As measured, BaMn2As2 (I4/mmm) has a = 4.168, c = 13.468 Å (tetragonal ThCr2Si2-type, 300 K, neutron powder diffraction).
Task: estimate the DFT-PBE result for tetragonal BaMn2As2 [No. 139].
Answer: lattice constant a 4.103 Å and lattice constant c 13.316 Å

Q: What does DFT-HSE06 give for trigonal ZrSeS [No. 156]?
A: The calculated least direct gap is 2.07 eV.

In the lab, B6O (R-3m) shows a = 5.385, c = 12.32 Å (rhombohedral, alpha-boron related, hexagonal setting, powder X-ray diffraction).
Q: What does HSEsol give for alpha-B6O?
A: The lattice constant a is 5.340 Å and the lattice constant c is 12.223 Å.

Measurements on TlBr (Pm-3m) find a volume of 31.52 Å³/atom (diffraction).
Task: estimate the revTPSS result for CsCl-type TlBr [No. 221].
Answer: volume 31.1 Å³/atom

Q: What does rVV10 give for calcite-type MnCO3?
A: The calculated least direct gap is 2.12 eV.

Q: What does MS2 give for marcasite-type OsAs2?
A: The energy of formation is -0.26 eV/atom.

Q: What does optB88-vdW give for triclinic NaCaB5O6(OH)6·5H2O [No. 2]?
A: The lattice constant a is 6.608 Å, the lattice constant b is 8.712 Å, the lattice constant c is 12.784 Å, the cell angle α is 105.34 degrees, the cell angle β is 90.54 degrees and the cell angle γ is 108.25 degrees.

Experimentally, NaF (Fm-3m) has a zone-centre LO phonon of 422 cm⁻¹ (single crystal).
Q: What does DFT-r2SCAN give for rock-salt NaF [Fm-3m]?
A: The highest phonon at Γ with LO-TO splitting is 420 cm⁻¹ and the LO phonon at Γ is 420 cm⁻¹.

Task: estimate the vdW-DF-cx result for rhombohedral KBO2 [No. 167].
Answer: calculated least direct gap 4.41 eV

When HoAu3 (Pmmn) is measured, the volume is 19.13 Å³/atom (diffraction).
Task: estimate the DFT-PBEsol result for orthorhombic HoAu3 [No. 59].
Answer: volume 18.9 Å³/atom

Experiment gives LiCrGe2O6 (P21/c) a volume of 10.79 Å³/atom (295 K, diffraction).
Task: estimate the DFT-PBEsol result for LiCrGe2O6 pyroxene.
Answer: volume 10.8 Å³/atom

As measured, Li2SO4·H2O (P21) has a formation enthalpy of -1734 kJ/mol for Li2SO4(H2O) (monoclinic).
Q: What does DFT-HSE06 give for monoclinic Li2SO4·H2O [No. 4]?
A: The energy of formation is -1.71 eV/atom.

Measurements on Ba3Ta2Se9 (P21/c) find a volume of 28.37 Å³/atom (273 K, diffraction).
Q: What does rVV10 give for monoclinic Ba3Ta2Se9 [No. 14]?
A: The volume is 29.4 Å³/atom.

Q: What does BEEF-vdW give for B2 CoAl [Pm-3m]?
A: The net moment is 0.00 μB/atom.

Q: What does LAK give for CeRhIn5 [P4/mmm]?
A: The energy of formation is -0.57 eV/atom.

Q: What does r2SCAN+rVV10 give for inverse spinel MgIn2S4 [No. 74]?
A: The bulk modulus is 77 GPa.